ZrSe3 (P21/m): calculated and measured properties

Lattice thermal conductivity at 300 K
- calculated, r2SCAN+rVV10: 4.4 W/(m K)
- calculated, Boltzmann equation in r2SCAN+rVV10: 4.44 W/(m K)
- lab: 5.4 W/(m K) (thermal conductivity, polycrystal, 82% dense, 300 K, PPMS)